1. TaWS2Se2 (P3m1, no. 156), +1.5% biaxial strain in the (0001) plane: PBE+D3(BJ) lattice constant a 3.336 Å, lattice constant c 24.68 Å, density 8.194 g/cm³, mean distance to the nearest neighbour 2.501 Å, shortest distance from S to its first shell of neighbours 2.437 Å, longest distance from S to its first shell of neighbours 2.458 Å
2. Zr3Sn3N8 (zirconium tin nitride) (R3, no. 146): RPBE calculated smallest direct gap 1.148 eV
3. wurtzite aluminium nitride (P6_3mc, no. 186), +0.75% biaxial strain in the (0001) plane: PBE energy relative to the unstrained cell 1.497 meV/atom, mean in-plane stress, positive in tension 3.272 GPa
4. lead(II) zirconate (Amm2, no. 38), +1.5% uniaxial strain along [010]: PBEsol (remark: without LO-TO splitting) highest zone-center phonon frequency 550 cm⁻¹
5. Al2PAs (R3m, no. 160): PBE+D4 (remark: without LO-TO splitting) highest zone-center phonon frequency 427 cm⁻¹
6. SnSi2CGe2 (I-4m2, no. 119), +1.6% biaxial strain in the (001) plane: PBEsol lattice constant a 3.740 Å, lattice constant c 16.44 Å, density 4.798 g/cm³, mean distance to the nearest neighbour 2.255 Å, shortest distance from C to its first shell of neighbours 2.084 Å, longest distance from C to its first shell of neighbours 2.084 Å
7. Y2Sb4Te9, sheet, on the lattice of Bi2Sb4Te9: r2SCAN ionization potential 5.40 eV
8. Li4Co3Sn5O16 (lithium cobalt tin oxide) (Cm, no. 8): r2SCAN largest spin moment on one atom 3.020 μB
9. Cs2Zn3N2Se (P6/mmm, no. 191): PBE+D3(BJ) calculated smallest direct gap 0.444 eV
10. SnSi3C2Ge2 (Pmm2, no. 25): MACE-MPA-0 (machine-learned potential) (remark: doubtful: it relaxed to a cell whose proportions differ from the given one's by over 8%) shear modulus (Hill average) 26.63 GPa, Young's modulus (Hill average) 72.57 GPa, Poisson's ratio (Hill average) 0.362, longitudinal speed of sound in a polycrystal 5.144 km/s, transverse speed of sound in a polycrystal 2.389 km/s, elastic Debye temperature 314.3 K
11. PbHgSSe (P3m1): PET-MAD-S 1.6 (machine-learned potential) volume 32.6 Å³ per atom
12. Ir2Ni6GeSi7 (Pm), +1% biaxial strain in the (001) plane: r2SCAN volume 12.9 Å³ per atom
13. Ca2SrTi3O9 (calcium strontium titanium oxide) (Amm2, no. 38): r2SCAN density 4.313 g/cm³, mean distance to the nearest neighbour 2.016 Å, lattice constant a 3.872 Å, lattice constant b 16.45 Å, lattice constant c 5.504 Å, mean distance from the Ca site to its 12 nearest neighbours 2.746 Å
14. cubic Ca3PCl3: PBE hole mass (harmonic mean over directions) 0.455 m_e
15. ScInN2 (scandium indium nitride) (R-3m, no. 166): PBE0 calculated band gap 3.85 eV
16. Fe-Pt-Ni compound FePtNi3 (I4mm, no. 107), -2% biaxial strain in the (001) plane: PBE lattice constant a 2.567 Å, lattice constant c 18.19 Å, density 11.83 g/cm³, mean distance to the nearest neighbour 2.521 Å, shortest distance from Fe to its first shell of neighbours 2.511 Å, longest distance from Fe to its first shell of neighbours 2.567 Å
17. FeB-type YPt, +2.4% uniaxial strain along [001], other dimensions held: PBE density of states within about 0.2 eV of the Fermi level 0.624 states/eV per atom
18. Sr2CdFeO4 (strontium cadmium iron oxide) (I4/mmm, no. 139), -1.6% biaxial strain in the (100) plane: PET-OMat-S (machine-learned potential) volume 14.6 Å³ per atom
19. Cu2OSe (P-4m2, no. 115): MACE-MPA-0 (machine-learned potential) bulk modulus 76 GPa
20. Ba2ZrTiO6 (barium zirconium titanium oxide) (P4/mmm, no. 123), -1% biaxial strain in the (110) plane: rigid-ion Morse (force field) energy relative to the unstrained cell 2.972 meV/atom, mean in-plane stress, positive in tension -3.490 GPa
21. PbCdSe2 (lead cadmium selenide) (P3m1, no. 156): LDA (remark: doubtful) hole mass (harmonic mean over directions) 0.604 m_e
22. YGaN2 (yttrium gallium nitride) (P-4m2, no. 115), on the lattice of InGaN2: r2SCAN+rVV10 calculated smallest direct gap 2.385 eV
23. YCd2Si2 (yttrium cadmium silicide) (P-3m1, no. 164): r2SCAN density of states at the Fermi level 0.323 states/eV per atom
24. SrPbCl4 (strontium lead chloride) (R-3m, no. 166): LDA hole mass (harmonic mean over directions) 0.904 m_e, shear modulus (Hill average) 14.45 GPa, Young's modulus (Hill average) 39.41 GPa, elastic constant C11 65.91 GPa, elastic constant C12 36.45 GPa
25. HfZr (P-6m2), +3% biaxial strain in the (0001) plane: LDA volume 22.1 Å³ per atom
26. W4Se7Te (Pm, no. 6), -0.8% biaxial strain in the (001) plane: PET-OMat-S+D3(BJ) (machine-learned potential) energy relative to the unstrained cell 1.754 meV/atom, mean in-plane stress, positive in tension -1.715 GPa
27. MnP-type chromium(III) phosphide (Pnma, no. 62): PBEsol volume 11.7 Å³ per atom [expt.: volume 12.47 Å³/atom (diffraction)]
28. SrC2N2S2 (C2/c, no. 15): PBEsol volume 18.5 Å³ per atom [expt.: volume 19.12 Å³/atom (diffraction)]
29. AlNbAs2Br2, atomically thin sheet: HSE06@PBE (remark: doubtful) electron affinity 4.46 eV
30. GeSc2S4, sheet: PBE (remark: doubtful) ionization potential 6.34 eV
31. Li2TaNbS6 (lithium tantalum niobium sulfide) (R-3, no. 148), -1% uniaxial strain along [0001]: SevenNet-0 (machine-learned potential) volume 18.9 Å³ per atom
32. In2GaPSb2 (P3m1, no. 156), on the lattice of In2GaAsSb2: PBE shear modulus (Hill average) 23.42 GPa, Young's modulus (Hill average) 58.07 GPa, elastic constant C11 70.26 GPa, elastic constant C12 22.49 GPa, elastic constant C13 17.23 GPa, elastic constant C33 80.34 GPa